Calculated properties

rhombohedral Mg₂AlGa₃O₈ (space group R-3m); DFT (PBEsol); ρ_calc: 4.796 g cm⁻³; average nearest-neighbor distance ⟨dNN⟩: 1.953 angstrom; unit-cell edge length a: 5.885 angstrom; c-axis length: 14.29 angstrom; mean Mg-site bond distance (CN = 4): 1.968 angstrom
rhombohedral GaAl₆P₂As₅ (space group R3m); DFT (r2SCAN); frequency of the lowest Γ-point optical mode (negative values denote imaginary frequencies): 41.99 cm^-1
rhombohedral Pt₃Ga (space group R-3m); hybrid DFT (HSE06); average DOS within approximately ±0.4 eV of the Fermi level: 0.472 states/eV per atom; highest phonon frequency at q = 0 for the cell used in the calculation: 207.4 cm^-1
tetragonal HfNbCN (space group P4/mmm); PET-OMAD-S (machine-learned potential); bulk modulus K: 259 GPa
wurtzite CdS, [0001] axis strained uniaxially by -2%; hybrid DFT (HSE06); calculated band gap: 2.24 eV [observed: unstrained CdS (wurtzite, P63mc): band gap = 2.5 eV (bulk)]
orthorhombic Fe₂Zn₂OS₃ (space group C222); PET-OMat-S (machine-learned potential); ΘD (elastic): 234.8 K
CsCl-type CoSi; DFT (r2SCAN); cell volume per atom: 10.5 Å³/atom
Bi3AlSe6 (space group R3m); DD-r2SCANH+SOC (remark: doubtful: the k-points may have missed a band edge, or a crossing of bands); calculated band gap: 0.48 eV
trigonal MgHg₅Se₄Te₂ (space group P31m); DFT (r2SCAN); highest phonon frequency at q = 0 for the cell used in the calculation: 254.2 cm^-1
Fr3CsPt2H4 (space group Amm2), +3% biaxial strain in the (100) plane; r2SCAN-L; calculated direct band gap: 1.472 eV
orthorhombic V₄C₃ (space group Cmmm); PET-MAD-S 1.6 (machine-learned potential); cell volume per atom: 9.8 Å³/atom
Cu2ZnZrS2Te2 (space group Fmm2), at 4 GPa; DFT (PBEsol); calculated direct band gap: 0.565 eV
monoclinic Sr₂SiO₄ (space group P2₁/m); hybrid DFT (HSE06); calculated band gap: 6.21 eV
tetragonal GaAl₄As₂Sb₃ (space group I-4m2); PET-OMAD-S (machine-learned potential); VRH shear modulus G: 29.46 GPa; VRH Young's modulus: 74.89 GPa; single-crystal elastic constant C11: 98.15 GPa; single-crystal elastic constant C12: 22.78 GPa; single-crystal elastic constant C13: 42.07 GPa; single-crystal elastic constant C33: 80.41 GPa
SrZnGa2O5 (space group C2); MVS; orientationally averaged effective hole mass (harmonic average): 2.184 m₀
BeHg2ZnS4 (space group P3m1); mBJ; calculated direct band gap: 1.331 eV
cubic Rb₂PbZnF₆ (space group Fm-3m), at p = 7.5 GPa; DFT (r2SCAN); cell volume per atom: 15.8 Å³/atom
tetragonal Hf₂TaRu (space group P4/mmm); SevenNet-l3i5 (machine-learned potential); frequency of the lowest Γ-point optical mode (negative values denote imaginary frequencies): 75.13 cm^-1
trigonal Hf₂SnPtSe₈ (space group P3m1); DFT-LDA; calculated direct band gap: 1.023 eV
La3Cd2Sn2 (space group Immm); DFT (r2SCAN); ρ_calc: 6.697 g cm⁻³; average nearest-neighbor distance ⟨dNN⟩: 3.046 angstrom; unit-cell edge length a: 4.610 angstrom; lattice parameter b: 4.649 angstrom; c-axis length: 20.34 angstrom; average bond length from Cd to its 3 closest atoms: 2.797 angstrom
Sc6Al2CN (space group Fm-3m), +1.2% uniaxial strain along [111]; hybrid DFT (HSE06); average DOS within approximately ±0.2 eV of the Fermi level: 0.263 states/eV per atom
triclinic AgGaCl₃Br (space group P1); DFT-LDA; cell volume per atom: 25.9 Å³/atom
cubic Cr₆AlGe (space group Pm-3); DFT (PBEsol); cell volume per atom: 11.7 Å³/atom
monoclinic SnGe₅S₂Te₄ (space group Cm); hybrid DFT (HSE06); calculated direct band gap: 0.784 eV
tetragonal Sc₂GaN₃ (space group I4/mmm), at p = 6 GPa; DFT (PBEsol) (remark: without LO-TO splitting); highest phonon wavenumber at q = 0 (without LO–TO splitting): 669 cm^-1
trigonal SrLaCu₂As₂ (space group P-3m1); DFT (r2SCAN); out-of-plane (c-axis) ρλ product: 256.4 10⁻¹⁶ Ω m²
Fe3TiSi2 (space group P-3m1); DFT (PBEsol); orientationally averaged effective hole mass (harmonic average): 0.365 m₀; VRH shear modulus G: 158.5 GPa; VRH Young's modulus: 393.7 GPa; highest phonon frequency at q = 0 for the cell used in the calculation: 368.5 cm^-1; energy of mixing ΔE_mix (reference states: FeSi and FeTi, both in space group Pm-3m): -175.4 meV atom⁻¹; Voigt-Reuss-Hill Poisson ratio ν_VRH: 0.242
trigonal TiMo₂S₄Se₂ (space group P-3m1); hybrid DFT (HSE06); calculated band gap: 0.00 eV
hexagonal Ba₃NP (space group P6₃/mmc); HISS (remark: doubtful: the cell is unstable against strain in DFT); single-crystal elastic constant C11: 74.64 GPa; single-crystal elastic constant C12: 17.96 GPa; single-crystal elastic constant C13: 10.88 GPa; single-crystal elastic constant C33: 86.88 GPa; single-crystal elastic constant C44: -19.08 GPa
orthorhombic LaYRu₂Co₂B₄ (space group C222), [100] axis strained uniaxially by +1.5%; r2SCAN+SOC; cell volume per atom: 14.0 Å³/atom
zinc blende BP (space group F-43m); hybrid DFT (HSE06); unit-cell edge length a: 4.524 angstrom; ρ_calc: 2.998 g cm⁻³; average nearest-neighbor distance ⟨dNN⟩: 1.959 angstrom; shortest P–X distance (X in the first shell): 1.959 angstrom; maximum first-shell P–neighbour separation r_max: 1.959 angstrom [observed: a = 4.538 Å (zinc blende, single crystal, 100 K, single-crystal XRD), density = 2.9 g/cm³]
YAg3P (space group P4mm); rSCAN; calculated band gap: 0.00 eV